First-principles data

NiPdSi2 (space group P21) was studied in MACE-MPA-0 (machine-learned potential), where its ΔE_f equals -0.4 eV/atom.
Within PET-OMAD-S (machine-learned potential), the rock-salt strontium monosulfide (001) surface (14.9 Å thick film) is found to have a surface energy γ of 0.4 J/m^2.
Within PBEsol, PaPt3 (space group P63/mmc) is found to have a ΔE_f of -1.0 eV/atom.
Sc2InAl3N6 (scandium indium aluminum nitride) (space group P3m1) was studied in PBE, where its ΔE_f equals -1.1 eV/atom.
A neutral Ta-site vacancy (V_{Ta}) (next to 3 C and 3 N) in Nb2Ta2CN3 (space group P3m1) (32-site supercell) was studied in r²SCAN, where its electronic density of states near the Fermi level (within about 0.4 eV) equals 0.267 states/eV per atom.
Within PBE, the (11-20) surface of FeTaN2 (iron tantalum nitride) (space group P-6m2) (5.9 Å thick film) is found to have a total magnetic moment per atom of 0.5 μB per atom.
Within LAK, a neutral Sb-site vacancy (V_{Sb}) in AlSb (aluminium antimonide) (supercell of 32 atoms, under aluminum-rich conditions) (remark: doubtful: it includes the strain energy of another functional's geometry) is found to have a formation energy E_f of 3.5 eV.
the beta-beryllium monoxide (110) surface (8.2 Å thick film) was studied in WC (remark: doubtful: it includes the strain energy of another functional's geometry), where its surface energy γ equals 4.0 J/m^2.
A neutral Al antisite on the Ag site (Al_{Ag}) in intermetallic AgAl (space group P-6m2) (supercell of 36 atoms, under aluminum-rich conditions) was studied in PBE (remark: doubtful: it includes the strain energy of another functional's geometry), where its formation energy E_f equals 0.7 eV.
PtPdSi2 (platinum palladium silicide) (space group Pmc2_1) was studied in PBE, where its electronic density of states near the Fermi level (within about 0.2 eV) equals 0.254 states/eV per atom.
The (001) surface of rock-salt SnSe (space group Fm-3m) (8.9 Å film) was studied in PBEsol, where its E_vac − E_VBM equals 4.1 eV. Measurements on SnSe (orthorhombic (GeS-type, Pnma)) find an ionisation energy of 4.92 eV ((100) face, XPS secondary cut-off).
A sheet of alpha-PtO2 (space group P-3m1) (1 layer) was studied in LDA (VWN), where its electron effective mass equals 1.32 m_0.
An ultrathin sheet of BiSbTe3 (space group P2_1/m) (2-layer) was studied in LDA, where its E_vac − E_VBM equals 5.1 eV.
Al4Sb3As (space group P-43m) was studied in PBE, where its atomic volume equals 28 A^3/atom.
Within r²SCAN, the tetragonal thallium indium telluride (101) surface (10.9 Å thick film) is found to have an E_vac − E_CBM of 3.9 eV.
Within HSE06, a (11-20)-oriented film of GaInNAs (roughly 7 angstroms thick, using the ordered phase's crystallographic axes, outermost arsenic atoms replaced by antimony) is found to have a computed smallest direct gap of 0.576 eV.
BaSrHf2O6 (space group Cmmm) was studied in PBE, where its frequency of the highest optical mode at Γ in the computed cell equals 775.9 cm⁻¹.
Within LDA, substitutional Sb on the S site (Sb_{S}) (next to 3 Re) in VReS4 (vanadium rhenium sulfide) (space group P-6m2) (6.25% Sb substitution) is found to have an electronic density of states near the Fermi level (within about 0.4 eV) of 0.575 states/eV per atom.
The (001) surface of CuS (space group Cmcm) (21.1 Å film) was studied in LDA, where its average nearest-neighbor distance equals 2.163 Å, its film thickness t from the outermost nuclear positions equals 18.48 Å and its closest atom–atom distance equals 2.097 Å.
The (10-10) surface of GaN (gallium mononitride) (8.3 Å thick film) was studied in HSE06@PBE, where its computed band gap equals 2.9 eV. Measurements on bulk GaN (wurtzite, P63mc) find a band gap of 3.4 eV (optical).
zinc-blende Si0.5Ge0.5 was studied in PBE+rVV10L (remark: doubtful: it includes the strain energy of another functional's geometry), where its ΔE_f equals 0.0 eV/atom.
Within r²SCAN, a neutral Sn-on-Ni antisite in Sc2Ni2Sn (space group P4/mbm) (30-atom cell) is found to have an electronic density of states near the Fermi level (within about 0.4 eV) of 0.557 states/eV per atom.
the ordered HgSe0.5Te0.5 (11-20) surface (space group R3m) (6.9 Å thick film) was studied in HSE03, where its computed smallest direct gap equals 1.170 eV.
A (111)-oriented film of Fe (elemental iron) (t ≈ 8 Å, outermost Fe atoms replaced with Mn) was studied in PBE, where its electron work function equals 3.7 eV.